| formula | space group | system | theory | remark | result | experiment |
|---|---|---|---|---|---|---|
| SnSi7 | P-4m2 | - | GGA-PBEsol | - | shear modulus (Hill average) 52.90 GPa; Young's modulus (Hill average) 131.3 GPa; elastic constant C11 161.9 GPa; elastic constant C12 34.20 GPa; elastic constant C13 57.26 GPa | - |
| HfSnS₄ | P3m1 | - | rev-vdW-DF2 | - | mean electron mass 0.56 electron masses | - |
| SrTiO₃ (STO) | P4mm | - | SevenNet-l3i5 (machine-learned potential) | - | volume 12.4 Å³ per atom | SrTiO3 (Pm-3m): volume 11.91 Å³/atom (diffraction) |
| Ru₂CoNiSi₈ | Cm | uniaxially strained by -3% along [001] | r²SCAN | - | density of states within about 0.4 eV of the Fermi level 0.272 states/eV per atom; energy relative to the unstrained cell 7.638 meV/atom; uniaxial stress, positive in tension -5.884 GPa | - |
| Na₆CS | Pmmm | under 4.5 GPa pressure | DFT-LDA | - | density of states within about 0.2 eV of the Fermi level 0.294 states/eV per atom | - |
| Na₂PtO₃ | Fddd | (001)-plane biaxial strain: -1% | GGA-PBE | - | volume 11.5 Å³ per atom | unstrained Na2PtO3 (Fddd): volume 11.17 Å³/atom (diffraction) |
| tetragonal WSi2 | I4/mmm | -3.6% biaxial strain in the (001) plane | GGA-PBEsol | - | density of states within about 0.2 eV of the Fermi level 0.112 states/eV per atom; energy relative to the unstrained cell 62.70 meV/atom; mean in-plane stress, positive in tension -21.98 GPa | - |
| ZrAg | P4/nmm | on the lattice of TiAg | r2SCAN+SOC | doubtful | density of states within about 0.2 eV of the Fermi level 0.529 states/eV per atom; mean Fermi velocity 4.267 10⁵ m/s | - |